We ran DFT-r2SCAN on Rh2Cd5 (Pbam, No. 55) and found that its computed energy gap is 0.00 eV.
When Sr3Pd3Ga2 (Pnma, No. 62) is calculated with DFT-r2SCAN, the G-modulus is 20 GPa and the E-modulus is 52 GPa.
When Ca4P2O (I4/mmm) is calculated with DFT-HSE06, the computed energy gap is 2.04 eV.
We ran AFQMC on cohesion (against r2SCAN) on CrVO4-type indium phosphate and found that its AFQMC correction to the cohesive energy is 0.00 eV/atom.
We ran DD-r2SCANH with spin-orbit coupling on Ba3In2O6 (I4/mmm, No. 139) and found that its computed energy gap is 2.96 eV. As measured, Ba3In2O6 (I4/mmm) has a band gap of 2.8 eV (tetragonal, powder).
When SrCa2(CO3)3 (P31c, No. 159) is calculated with diffusion Monte Carlo on cohesion (with LDA's fixed nodes), the DMC cohesive energy is 5.92 eV/atom.
When Bi2FeGaO6 (P1, No. 1) is calculated with DFT-r2SCAN, the net magnetization is 0.00 Bohr magnetons per atom.
We ran DFT-r2SCAN on defect chalcopyrite ZnGa2Te4 (I-4) and found that its electronic contribution to the dielectric constant from r2SCAN is 9.07.
When TeBr (C2/m, No. 12) is calculated with optB86b-vdW, the density is 5.26 g/cm³ and the energy relative to competing phases is 7 meV atom⁻¹.
We ran DFT-r2SCAN on MgIrF6 (R-3) (remark: the magnetic order is undecided) and found that its max. atomic moment is 0.52 Bohr magnetons, its μ_0M_s is 0.12 T and its lowest energy among non-FM spin configurations, referenced to FM is 0.0 meV per magnetic atom.
We ran r2SCAN+D4 on a P4O3S6(101) slab (P21/m, No. 11) and found that its specific surface energy is 0.12 J m⁻².
We ran DFT-r2SCAN on Ba(N3)Cl (P21/m) and found that its net magnetization is 0.00 Bohr magnetons per atom.